First-principles data

We ran PET-OMAD-S (machine-learned potential) on MoHfCN [P3m1] (remark: without LO-TO splitting) and found that its highest optical phonon frequency at Γ is 706 cm-1.
We ran PBE+D3(BJ) on AsSbSe2Te [R3m] and found that its calculated minimum vertical band gap is 0.293 eV.
When TiPtS4 [P2/m] is calculated with DFT-PBE (remark: doubtful: the gap is so narrow that the bands may be inverted), the harmonic average of the effective mass of holes over crystal directions is 0.431 m0.
We ran GW (G0W0@PBE) on ZrO2 [P42/nmc] (+4.5% shear strain between [001] and [100]) and found that its calculated E_gap is 5.50 eV. When unstrained ZrO2 (tetragonal, P42/nmc) is measured, the band gap is 5.8 eV.
When ordered MgS₀.₈Se₀.₂ [R3m] is calculated with MACE-MPA-0 (machine-learned potential), the VRH shear modulus G is 18.53 GPa, the isotropic Young's modulus in the Voigt–Reuss–Hill (VRH) scheme is 49.92 GPa, the c11 is 85.24 GPa, the c12 is 41.75 GPa, the c13 is 36.23 GPa and the c33 is 90.66 GPa.
We ran DFT (LDA) on CrVTe4 [P2/m] and found that its magnetic moment is 0.57 μB/atom.
When calcite-type zinc carbonate (+1.5% biaxial strain in the (0001) plane, other dimensions held) is calculated with DFT-PBEsol, the ε_s is 10.9. Experiment gives unstrained ZnCO3 (R-3c) a static permittivity of 9.58 (powder, coaxial line at 900 MHz).
When LaYAl2O6 [I-42m] (+2.4% biaxial strain in the (001) plane) is calculated with DFT-r2SCAN, the calculated E_gap is 4.36 eV.
When V₂ErGdO₈ [I-4m2] is calculated with CHGNet 0.3.0 (machine-learned potential), the volume is 13.9 Å³/atom.
When WMoO4 [P-6m2] is calculated with PBE+D3(BJ), the lattice parameter along the a axis is 2.817 Å, the lattice parameter c is 10.00 Å, the ρ_calc is 8.307 g/cm³, the mean distance to the closest neighbouring atom is 2.039 Å, the shortest Mo nearest-neighbour distance is 2.034 Å and the longest center-to-vertex distance in the Mo coordination polyhedron is 2.034 Å.
We ran DFT-PBEsol on A-type yttria and found that its ε_s is 19.3. As measured, Y2O3 (cubic, Ia-3) has a static permittivity of 15.
We ran DFT-PBE on Al₈Cu₂Ni₅Ru [Cmmm] and found that its D(E) averaged from about 0.4 eV below to about 0.4 eV above E_F is 0.380 states/eV per atom.